HISS run on YI3, sheet finished: calculated min. direct gap = 3.268 eV
r2SCAN+D3(BJ) run on monoclinic C4H4N6S2 (#15), at 4 GPa finished: lattice parameter along the a axis = 12.83 angstrom, cell length b = 5.737 angstrom, unit cell dimension c = 9.844 angstrom, calculated density = 2.149 g/cm3, mean nearest-neighbour distance = 1.244 angstrom, shortest N–neighbor distance in the first coordination shell = 1.045 angstrom; vs measured: C4H4N6S2 (C2/c): a = 14.052, b = 6.404, c = 9.928 Å (single crystal, 293 K, single-crystal X-ray diffraction, on the paper's own axes)
hybrid DFT (HSE06) run on PbZn2O3 (Immm) finished: bulk elastic modulus = 135 GPa
hybrid DFT (HSE06) run on tetragonal Ni8Pt (#139), no spin finished: calculated band gap = 0.00 eV
revPBE0 run on C3H3N7O3 (P-1) finished: calculated min. direct gap = 5.137 eV
DFT (r2SCAN) run on orthorhombic ZrSiGe2 (#25) finished: calculated density = 4.264 g/cm3, mean nearest-neighbour distance = 2.504 angstrom, lattice parameter along the a axis = 4.135 angstrom, cell length b = 4.197 angstrom, unit cell dimension c = 11.87 angstrom, average nearest-neighbor distance at the 4-coordinate Zr site = 2.655 angstrom
PET-MAD-S 1.6 (machine-learned potential) run on orthorhombic Al3Cu3Ni3NbTi2 (#44), at 5 GPa finished: atomic volume = 12.7 Å³ per atom
HSE06+D3(BJ) run on rhombohedral TaSe2 (#166), +0.8% uniaxial strain along [1-100] finished: calculated band gap = 0.00 eV; vs measured: unstrained TaSe2 (P63/mmc): band gap 0 eV (a metal, no gap)